Computed values

Within BLYP, cubic Ti3Sb is found to have a DOS near E_F (about ±0.4 eV) of 1.493 states/eV per atom. Within PET-OMat-S+D3(BJ) (machine-learned potential), a neutral Zn vacancy defect (VZn) in Mg3Zn2O5 in R-3m (pure-element reservoirs, 40-atom supercell) is found to have an E_form of 4.99 eV. Within PBEsol, the (100) surface of Li2Sr2CTe in Pmn21 (8.2 Å film) is found to have a surface energy of 0.46 J/m². The (110) surface of Cr2In in I4/mmm (4.3 Å film) was studied in r2SCAN, where its workfunction equals 4.82 eV. TaNbC2 in P4/mmm was studied in PET-OMat-S (machine-learned potential), where its K_0 equals 301 GPa. Within PET-OMat-S (machine-learned potential), the (001) facet of HfTa2Si6 in C222 (19.9 Å thick layer) is found to have a surface energy of 1.89 J/m². Within r2SCAN, a Co substitutional on Cu (CoCu) in NiCu in P-6m2 (doped with 12.5% cobalt) is found to have a DOS near E_F (about ±0.4 eV) of 0.872 states/eV per atom, a near-E_F spin polarization of -57.36 %, a total magnetic moment per cell of 5.493 μ_B and a maximum atom-resolved spin moment of 1.970 μ_B. The (110) facet of C11b moly disilicide (6.8 Å thick layer) was studied in r2SCAN, where its density of states at the Fermi energy equals 0.495 states/eV per atom. The (11-20) facet of HgZnSeTe in P3m1 (12.9 Å thick layer) was studied in PBEsol, where its surface energy equals 0.22 J/m². Within PBEsol, the (010) surface of ThReB4 in Cmmm (4.8 Å film) is found to have a calculated band-gap energy of 0.00 eV. The (110) facet of rock-salt indium mononitride in Fm-3m (11.5 Å thick layer) was studied in PBEsol, where its workfunction equals 4.48 eV. The (001) facet of MoSi2-type AlAu2 (17.5 Å thick layer) was studied in r2SCAN, where its workfunction equals 4.89 eV. BaSrZrTiO6 in F-43m was studied in PBE, where its V/N equals 13.7 Å³/atom. Na4CuPdF8 in P-1 was studied in PBEsol, where its calculated maximum bandgap in the neighbourhood of the Fermi energy equals 1.524 eV and its calculated energy of the lowest unoccupied state relative to the highest occupied state equals 0.390 eV. Within r2SCAN, the (100) facet of Ru2Si in Pnma (10.5 Å thick layer) is found to have a surface energy of 2.65 J/m². Within SCAN, an As substitutional on Ge (AsGe) (site 7 of 7) in SnGe7 in Cm (substitution level 1/28) is found to have a calculated energy of the lowest unoccupied state relative to the highest occupied state of 0.000 eV. high-temperature clinoenstatite (magnesium metasilicate) in C2/c was studied in PBEsol, where its V/N equals 10.9 Å³/atom. In experiments on MgSiO3 (Pbca), the volume is 10.43 Å³/atom (diffraction). The (110) surface of InGa2As3 in Cmc21 (4.0 Å film) was studied in PBEsol, where its conduction band minimum below the vacuum level equals 3.58 eV. The (010) surface of Ge2STe in Cm (17.9 Å film) was studied in PBEsol, where its conduction band minimum below the vacuum level equals 4.12 eV. Within LDA, Fe2AlB2 MAB phase (remark: doubtful: the average over energy may be far from the value at the Fermi level itself, and can even change the other way) is found to have a DOS near E_F (about ±0.4 eV) of 0.441 states/eV per atom. Within PBE, GeSb2Se2Te2 in R3m is found to have a CBM effective mass of 0.14 m₀. The (0001) facet of LiIn2 in P-3m1 (21.7 Å thick layer) was studied in PBE+D3(BJ), where its workfunction equals 4.15 eV. C substituting for N in β-TaNO in P21/c (1 in 8) was studied in HSE06, where its calculated maximum bandgap in the neighbourhood of the Fermi energy equals 1.264 eV, its calculated energy of the lowest unoccupied state relative to the highest occupied state equals 1.025 eV, its total magnetic moment per cell equals 0.999 μ_B and its maximum atom-resolved spin moment equals 0.281 μ_B. As measured, undoped TaNO (P21/c) has a band gap of 2.37 eV (powder, optical). An As substitutional on Bi (AsBi) in Bi2Pd in I4/mmm (-1.2% biaxial strain in the (001) plane, 1/18 doping) was studied in r2SCAN+D3(BJ)-ATM, where its DOS near E_F (about ±0.4 eV) equals 0.392 states/eV per atom.